Simulation summary

Calculations on Ti3B2O (C2/m, #12) with r²SCAN yield a density of states within about 0.4 eV of the Fermi energy of 0.256 states/eV per atom.
With r2SCAN+D4, we obtain for In4Al2N3As3 (P3m1) (remark: doubtful: it includes the strain energy of another functional's geometry) a formation energy from the elements of -0.22 eV atom⁻¹.
With PET-MAD-S 1.6 (machine-learned potential), we obtain for Ca4ZnTe5 (R-3m, #166) a B_0 of 42 GPa.
Calculations on hcp Pd with AM05 yield a density of states within about 0.2 eV of the Fermi energy of 2.408 states/eV per atom and a Fermi velocity averaged over the Fermi surface of 2.478 10⁵ m/s.
Calculations on TlSb2 (P6/mmm) with LDA (remark: doubtful) yield a Fermi velocity averaged over the Fermi surface of 10.34 10⁵ m/s.
Calculations on NbAg2 (P6/mmm) (on the lattice of NbCu2) with WC yield a density of states within about 0.2 eV of the Fermi energy of 0.254 states/eV per atom and a Fermi velocity averaged over the Fermi surface of 7.068 10⁵ m/s.
With r²SCAN, we obtain for FePt2Ni6 (C2/m) a density of states within about 0.2 eV of the Fermi energy of 0.877 states/eV per atom, a degree of spin polarisation around E_F of -65.09 % and a largest local magnetic moment (spin contribution) of 3.201 μ_B.
With PBEsol, we obtain for CrMn3Ni2 (Amm2, #38) an atomic volume of 10.4 Å^3/atom.
Calculations on SrAl2SnO6 (P-3m1, #164) with rev-vdW-DF2 (remark: doubtful) yield a harmonic mean of the directional hole effective masses of 3.765 m_e.
With SevenNet-0 (machine-learned potential), we obtain for BaSrSe2O8 (P-3m1, #164) a B_0 of 43 GPa.
Calculations on C3H2F6O4S2 (P2_1, #4) (under an applied pressure of 1 GPa) with r2SCAN+D3(BJ) yield an atomic volume of 11.4 Å^3/atom. As measured, C3H2F6O4S2 (P21) at ambient pressure has a volume of 13.13 Å³/atom (294 K, diffraction).
Calculations on Mg4ZnSe5 (R-3m, #166) with vdW-DF yield a formation energy from the elements of -1.18 eV atom⁻¹.
With r²SCAN, we obtain for BiAlCl6 (R-3) a B_0 of 31 GPa.
Calculations on HfNb3O6 (R-3, #148) with r²SCAN (remark: doubtful) yield a CBM effective mass of 2.79 m_e.
With PBEsol, we obtain for NbMoCr3C2 (Cm) (-1% uniaxial strain along [001]) an atomic volume of 10.5 Å^3/atom.
With r²SCAN, we obtain for Hf2NiSi3 (Fmmm) an atomic volume of 15.3 Å^3/atom.